DFT results

## orthorhombic CaKBr2I (#51)
MACE-MPA-0 (machine-learned potential) results
atomic volume: 40.7 Å3/atom

## rhombohedral scandium aluminum nitride (Sc3AlN4) (#166), -1% uniaxial deformation along [11-20]
LAK results
remark: doubtful
effective mass of electrons: 0.34 m_e

## rhombohedral GeSi2N4 (#160), P = 7.5 GPa
DFT (LDA) results
volume change: -2.397 %

## rhombohedral InBPSb (#160)
DFT-PBEsol results
lowest zone-centre optic mode frequency (negative when imaginary): 62.57 1/cm

## hafnon (HfSiO4)
DFT-PBE results
remark: doubtful
effective mass of electrons: 2.90 m_e

## cubic TaFeCaSrO6 (#216)
PW91 results
net magnetization: 0.47 Bohr magnetons per atom

## hcp Cd
DFT (LDA) results
density of electronic states g(E) within roughly 0.2 eV on either side of the Fermi level: 0.245 states/eV per atom
Fermi velocity averaged over the Fermi surface: 12.74 10⁵ m/s

## orthorhombic platinum germanide (Pt2Ge3) (#62), +0.8% uniaxial deformation along [001]
DFT-PBEsol results
atomic volume: 17.3 Å3/atom

## tetragonal mercury bromide (HgBr2) (#137)
r2SCAN+D3(BJ) results
remark: without LO-TO splitting
maximum zone-center phonon frequency (no LO-TO splitting): 165 1/cm

## orthorhombic tantalum oxide (Ta2O5) (#65), Cmmm starting structure
DFT-PBE results
theoretical E_g (direct): 2.768 eV
experiment: Ta2O5 (Amm2): band gap 4.0 eV (powder, diffuse reflectance)

## vacancy-ordered double perovskite Cs2SnCl6 (Fm-3m), -3% biaxial strain in the (001) plane
DFT-PBEsol results
ρ_calc: 3.707 g/cm³
mean NN distance: 2.693 angstrom
distance from tin to the closest atom in its first coordination shell: 2.441 angstrom
distance from tin to the furthest atom in its first coordination sphere: 2.463 angstrom
lattice strain perpendicular to the (001) planes: 2.799 %

## HfZrO4 (P-4m2), +2.4% shear strain between [001] and [110]
DFT-PBEsol results
remark: without LO-TO splitting
maximum zone-center phonon frequency (no LO-TO splitting): 657 1/cm

## O3-type CrNaS2, (0001) plane strained biaxially by -2%
MACE-MPA-0 (machine-learned potential) results
lowest zone-centre optic mode frequency (negative when imaginary): 140.4 1/cm

## NaYGe2O6 (P4/mmm), at 8 GPa
revPBE results
harmonic mean of the directional hole effective masses: 1.727 m_e

## orthorhombic iron tantalum oxide (FeTaO4) (#65)
PET-OMat-S (machine-learned potential) results
remark: not the ground state
atomic volume: 11.5 Å3/atom

## monoclinic osmium iron boride (OsFe3B4) (#6), (001) plane strained biaxially by +2%
DFT-PBE results
density of electronic states g(E) within roughly 0.2 eV on either side of the Fermi level: 0.779 states/eV per atom
spin polarization near the Fermi level: -56.70 %
largest local spin magnetic moment μ_spin: 1.714 μB
total energy per atom referenced to zero strain: 8.122 meV atom⁻¹
average of the two in-plane principal stresses (tension taken as positive): 7.447 GPa

## Hf3ZrO8 (Amm2)
GW (G₀W₀@PBE) results
theoretical E_g (direct): 6.161 eV

## orthorhombic hafnium zirconium silicide (Hf3Zr4Si) (#25)
DFT-PBE results
atomic volume: 21.7 Å3/atom

## trigonal Ni-Co-Pt compound Ni2Co5Pt3 (#156)
PW91 results
remark: doubtful: it includes the strain energy of another functional's geometry
E_form: 0.07 eV/atom

## gallium arsenide (GaAs), (001) in-plane biaxial strain of +1.5%, no out-of-plane cell relaxation
DFT-PBE results
mean NN distance: 2.514 angstrom
distance from arsenic to the closest atom in its first coordination shell: 2.514 angstrom
distance from arsenic to the furthest atom in its first coordination sphere: 2.514 angstrom

## hexagonal Pd2SeTe (#187), (0001) plane strained biaxially by -1%
DFT (LDA) results
density of electronic states g(E) within roughly 0.2 eV on either side of the Fermi level: 0.542 states/eV per atom

## trigonal Al2NP (#156), (0001) plane strained biaxially by +2%
PET-OMat-S (machine-learned potential) results
total energy per atom referenced to zero strain: 7.429 meV atom⁻¹
average of the two in-plane principal stresses (tension taken as positive): 3.822 GPa

## tetragonal Zn2TeSe (#115), (100) plane strained biaxially by -0.5%
PET-MAD-S 1.6 (machine-learned potential) results
total energy per atom referenced to zero strain: 0.450 meV atom⁻¹
average of the two in-plane principal stresses (tension taken as positive): -0.547 GPa

## monoclinic rubidium lithium fluoride (RbLiF2) (#15)
HSE06@PBE results
theoretical energy gap: 8.64 eV

## rhombohedral lead tin oxide (PbSnO2) (#160)
DFT-PBE results
E_form: -0.99 eV/atom

## rhombohedral lithium silver tantalum oxide (LiAgTa2O6) (#155)
DFT-PBEsol results
effective mass of electrons: 0.60 m_e

## In2ScAlAs4 (P3m1)
DFT-PBEsol results
E_form: -0.38 eV/atom

## MgHgZn2Te4 (P-4m2)
DFT-PBE results
harmonic mean of the directional hole effective masses: 0.166 m_e

## rhombohedral SbIn3O6 (#146)
DFT-PBE results
remark: doubtful: it includes the strain energy of another functional's geometry
E_form: -1.32 eV/atom

## cubic silver selenide (Ag2Se) (#225)
DFT-HSE06 results
theoretical energy gap: 0.00 eV
experiment: Ag2Se (P212121): band gap 0.2 eV (polycrystal)

## rhombohedral lithium tantalum niobium oxide (Li2TaNbO6) (#148), (0001) plane strained biaxially by +2%
DFT-PBEsol results
atomic volume: 10.8 Å3/atom

## trigonal Rh-Ni compound RhNi2 (#164)
r2SCAN+rVV10 results
net magnetization: 0.74 Bohr magnetons per atom